| formula | space group | system | observed | method | remark | result |
|---|---|---|---|---|---|---|
| cubic SeZn | Fm-3m | pressurized to 4 GPa | - | r²SCAN | - | D(E) averaged from about 0.2 eV below to about 0.2 eV above E$_F$ 0.259 states/eV per atom; average Fermi velocity 4.338 10⁵ m/s |
| tetragonal Co$_4$InSc$_5$ | P4/mmm | - | - | r²SCAN | - | E$_{form}$ -0.39 eV atom⁻¹ |
| rhombohedral BiCd$_2$O$_6$Sb | R-3 | - | - | r²SCAN | - | median of the energy distribution of optical transitions 6.843 eV |
| CTe2 | Ibam | at 6 GPa | - | r2SCAN+D3(BJ) | - | D(E) averaged from about 0.4 eV below to about 0.4 eV above E$_F$ 0.381 states/eV per atom |
| hexagonal Cu$_3$V | P6$_3$/mmc | - | - | HISS | not the ground state; without LO-TO splitting | top zone-centre optical mode 257 cm-1 |
| monoclinic C$_6$ClI$_2$N$_3$O$_6$ | C2 | - | - | HSE06+D3(BJ) | doubtful | hole conductivity effective mass (directional harmonic mean) 4.385 m_e |
| tetragonal Co$_4$FeMn$_5$ | P4/mmm | - | - | r²SCAN | doubtful | cell volume per atom 11.6 Å³/atom |
| antiperovskite Ca3SnO | Pm-3m | - | - | r2SCAN+D3(BJ) | - | E$_{form}$ -1.87 eV atom⁻¹ |
| tetragonal Ba$_2$CdH$_6$ | I4/mmm | - | - | SCAN+rVV10 | doubtful | hole conductivity effective mass (directional harmonic mean) 0.460 m_e |
| rhombohedral Se$_5$TeZr$_3$ | R3 | ε$_{biax}$ = -4.5% in the (0001) plane, all other strains zero | - | HSE06+D3(BJ) | - | calculated E$_g$ 0.00 eV |
| tetragonal HfNiO$_6$Sr$_2$ | P4/mmm | ε$_{biax}$ = -2.25% in the (110) plane, all other strains zero | - | GGA-PBEsol | - | magnetic moment 0.00 μ_B/atom |
| tetragonal HgMg$_2$Ti | P4/mmm | - | - | r²SCAN | - | cell volume per atom 19.1 Å³/atom |
| Cu3AsS4 | P-43m | - | - | DFT-LDA | - | D(E) averaged from about 0.2 eV below to about 0.2 eV above E$_F$ 0.322 states/eV per atom |
| cubic C$_4$H$_{12}$Br$_4$FeP | F-43m | biaxially strained by +1% in the (001) plane | - | SevenNet-l3i5+D3(BJ) (machine-learned potential) | - | energy difference ΔE with respect to the unstrained lattice 0.130 meV/atom; mean in-plane stress (negative in compression) 0.141 GPa |
| half-Heusler NiMnSb | F-43m | +2.25% biaxial strain in the (001) plane | - | PET-OMat-S (machine-learned potential) | - | energy difference ΔE with respect to the unstrained lattice 8.609 meV/atom; mean in-plane stress (negative in compression) 3.564 GPa |
| monoclinic AsSc$_4$SnTe$_2$ | P2/m | - | - | HSE | - | E$_{form}$ -1.26 eV atom⁻¹ |
| trigonal Hg$_2$Pb$_2$STe$_3$ | P3m1 | - | - | GGA-PBEsol | - | E$_{form}$ -0.11 eV atom⁻¹ |
| triclinic AsGe$_2$HgP$_3$Zn | P1 | - | - | GGA-PBEsol | - | electron effective mass m* 0.04 m_e |
| FePdNi4 | C2/m | - | - | MACE-MPA-0 (machine-learned potential) | - | wavenumber of the lowest-lying optical phonon at the Brillouin zone centre (negative if imaginary) 138.5 cm-1 |
| wurtz-stannite Ag$_2$GeHgS$_4$ | Pmn2$_1$ | - | - | GGA-PBEsol | - | cell volume per atom 22.5 Å³/atom |
| RhBiSe | P213 | +3% biaxial strain in the (111) plane, other dimensions held | - | r²SCAN | doubtful: two programs disagree under PBEsol | energy difference ΔE with respect to the unstrained lattice 27.41 meV/atom |
| RhPdAs | P4/nmm | +0.8% uniaxial strain along [100] | - | r²SCAN | - | D(E) averaged from about 0.2 eV below to about 0.2 eV above E$_F$ 0.145 states/eV per atom; energy difference ΔE with respect to the unstrained lattice 0.413 meV/atom; applied uniaxial stress (σ > 0 for tension) 1.045 GPa |
| orthorhombic CoCu$_5$Ni$_6$ | Immm | - | - | GGA-PBEsol | - | E$_{form}$ 0.05 eV atom⁻¹ |
| hexagonal AuO$_2$Y | P6$_3$/mmc | [11-20] axis strained uniaxially by -3% | - | AM05 | - | electron effective mass m* 0.49 m_e |
| tetragonal GaGeLiSe$_4$ | I-4 | - | - | GGA-PBEsol | - | cell volume per atom 24.2 Å³/atom |
| tetragonal CoPt$_5$ | P4/mmm | - | - | GGA-PBEsol | - | magnetic moment 0.46 μ_B/atom |
| C14 Co$_2$Ta | - | - | - | PBEsol+DMFT | - | largest paramagnetic-state d-shell local moment at long times 0.282 μ_B; largest instantaneous d-shell moment m$_{inst}$ 1.488 μ_B; quasi-particle mass in units of the bare band mass 1.368 |
| orthorhombic Ca$_3$InNSb$_2$ | Immm | - | - | r²SCAN | - | calculated E$_g$ 0.00 eV |
| PdCrTe4 | P2/m | - | - | r²SCAN | - | D(E) averaged from about 0.2 eV below to about 0.2 eV above E$_F$ 0.359 states/eV per atom; degree of spin polarisation around E$_F$ 11.67 %; maximum local spin moment 3.154 μ_B |
| orthorhombic Rb$_2$S$_2$Zn | Ibam | - | - | r²SCAN | - | cell volume per atom 28.9 Å³/atom |
| chalcopyrite MgP$_2$Si | - | [100] axis strained uniaxially by -0.5% | unstrained MgP2Si (chalcopyrite, I-42d): band gap = 2.34 eV (UV-vis-NIR transmittance) | DD-PBE0 | - | calculated E$_g$ 1.94 eV |
| B2 CoGa | - | biaxially strained by -1.5% in the (111) plane | unstrained CoGa (Pm-3m): a = 2.878 Å (diffraction) | r²SCAN | - | lattice parameter along the a axis 2.826 angstrom; density ρ 9.468 g/cm³; mean nearest-neighbour distance 2.433 angstrom; shortest Ga–neighbor distance in the first coordination shell 2.433 angstrom; longest Ga bond length in the first coordination shell 2.490 angstrom; strain component in the direction normal to (111) 1.093 % |